Calculated properties

formula, symmetry, case, functional, remark, result, measured
δ-gallium monoselenide, "P63mc, hexagonal", uniaxial strain ε = +1% along [1-100], r2SCAN+D3(BJ), -, lattice constant a 3.781 Å; lattice constant c 32.12 Å; density 4.999 g/cm³; mean distance to the nearest neighbour 2.444 Å; shortest distance from Se to its first shell of neighbours 2.457 Å; longest distance from Se to its first shell of neighbours 2.465 Å, "unstrained GaSe (4-layer polytype, P63mc): a = 3.755, c = 31.99 Å (crystal structure determination); unstrained GaSe (hexagonal, layered): density = 5.03 g/cm³"
RbPbSbBr5Cl, "P1, triclinic", -, PET-MAD-S 1.6 (machine-learned potential), -, formation energy -1.27 eV per atom, -
CsCl-type PdLi, -, -, CHGNet 0.3.0 (machine-learned potential), -, volume 13.5 Å³ per atom, volume = 13.31 Å³/atom (diffraction)
Mg6ZrTe8, "Fm-3m, cubic", -, DFT (r2SCAN), -, volume 27.9 Å³ per atom, -
AuVO3, Cm, -, AK13, -, hole mass (harmonic mean over directions) 1.213 m_e, -
ScTiCu4Al2, "P4/mmm, tetragonal", -, SOGGA11, -, volume 15.1 Å³ per atom, -
Ge7Si, "Cm, monoclinic", strained +4.5% in shear between [100] and [010], DFT (r2SCAN), -, energy relative to the unstrained cell 6.804 meV/atom; shear stress 2.159 GPa, -
AuZnIn, "F-43m, cubic", -, hybrid DFT (HSE06), -, elastic constant C44 17.42 GPa; Poisson's ratio (Hill average) 0.412; longitudinal speed of sound in a polycrystal 3.163 km/s; transverse speed of sound in a polycrystal 1.222 km/s; elastic Debye temperature 149.1 K, -
Au5Al, "P4/mmm, tetragonal", lattice fixed to that of Pt5Al, DFT-PBEsol, -, "density of states within about 0.2 eV of the Fermi level 0.258 states/eV per atom; Drude plasma energy (mean over directions) 7.465 eV; Drude plasma energy (in the basal plane) 7.596 eV; resistivity times mean free path, ρλ (mean over directions) 9.765 10⁻¹⁶ Ω m²; resistivity times mean free path, ρλ (in the basal plane) 9.133 10⁻¹⁶ Ω m²; resistivity times mean free path, ρλ (along c) 11.33 10⁻¹⁶ Ω m²", -
GaAlBAs3, "P3m1, trigonal", pressure: 2.5 GPa, WC, -, volume 19.3 Å³ per atom, -
LiBiO2, "C2/c, monoclinic", -, hybrid DFT (HSE06), -, calculated smallest direct gap 2.690 eV, -
Hf2Ta3NbN6, "P-6m2, hexagonal", -, PET-OMAD-S (machine-learned potential), -, shear modulus (Hill average) 154.1 GPa; Young's modulus (Hill average) 391.5 GPa; elastic constant C11 492.1 GPa; elastic constant C12 180.6 GPa; elastic constant C13 180.6 GPa; elastic constant C33 487.1 GPa, -
BSe (boron monoselenide), "R-3m, rhombohedral", -, DD-RSH-CAM, -, calculated smallest direct gap 4.182 eV, -
defect chalcopyrite zinc aluminum telluride, -, lattice fixed to that of CdAl2Te4, DFT (LDA), -, hole mass (harmonic mean over directions) 0.294 m_e, -
NaK2P, "Fm-3m, cubic", -, DFT-PBEsol, -, volume 29.0 Å³ per atom, -
Al4P3As, "Pmm2, orthorhombic", -, PET-OMat-S (machine-learned potential), -, formation energy -0.59 eV per atom, -
LuAlTa2O8, Imm2, -, hybrid DFT (HSE06), -, calculated smallest direct gap 4.434 eV, -
CsBeAs, "P-6m2, hexagonal", -, WC, -, hole mass (harmonic mean over directions) 0.375 m_e; shear modulus (Hill average) 27.90 GPa; Young's modulus (Hill average) 67.78 GPa; energy relative to the C2/m structure 87.66 meV/atom; Poisson's ratio (Hill average) 0.215, -
HgAlSe, P-6m2, -, DFT (LDA), doubtful: it includes the strain energy of another functional's geometry, formation energy -0.32 eV per atom, -
LiYS2, P-3m1, -, PET-OMAD-S (machine-learned potential), -, shear modulus (Hill average) 26.05 GPa; Young's modulus (Hill average) 65.85 GPa; elastic constant C11 114.3 GPa; elastic constant C12 35.22 GPa; elastic constant C13 10.33 GPa; elastic constant C33 87.43 GPa, -
1T-platinum disulphide, -, strained +2.25% in shear between [1-100] and [0001], rVV10, -, energy relative to the unstrained cell 0.799 meV/atom; shear stress 0.583 GPa, -
Nb4Ni, "Fmmm, orthorhombic", -, hybrid DFT (HSE06), -, lowest optical phonon at the zone centre (negative if imaginary) 71.58 cm⁻¹, -
Rb3Ag3Sb2, "R-3m, rhombohedral", -, DFT-PBEsol, -, formation energy -0.30 eV per atom, -
YSc3As3S, "Amm2, orthorhombic", -, DFT-PBEsol, -, bulk modulus 93 GPa, -
YScIn2N4, "P4/mmm, tetragonal", +1.2% (001) biaxial strain, DFT-PBEsol, without LO-TO splitting, highest zone-center phonon 512 cm⁻¹, -
tetragonal lead(II) titanate, -, +1% (110) biaxial strain, PET-MAD-S 1.6+D3(BJ) (machine-learned potential), doubtful: it relaxed to a cell whose proportions differ from the given one's by over 8%, volume 12.8 Å³ per atom, "unstrained PbTiO3 (P4mm): volume = 12.67 Å³/atom (158 K, diffraction)"
rutile-type zirconium(IV) oxide, -, -, rigid-ion Morse (force field), -, volume 12.8 Å³ per atom, "ZrO2 (P21/c): volume = 11.73 Å³/atom (298 K, diffraction)"
La6Cu2SiGeSe14, P3, -3.6% uniaxial strain along [1-100], r2SCAN0, -, calculated band gap 3.24 eV, -
FrRbK2OI2, "I4mm, tetragonal", -, DFT (r2SCAN), -, static dielectric constant 6.5, -
TaSiBi, P4/nmm, -, DFT-PBEsol, -, volume 19.2 Å³ per atom, -
Ca2Zn2S3Se, Pm, -, WC, -, electron effective mass 0.36 electron masses, -
Ti2PtAu, "P4/mmm, tetragonal", lattice fixed to that of Ti2PtPd, LDA (VWN), -, magnetic moment 0.00 μB per atom, -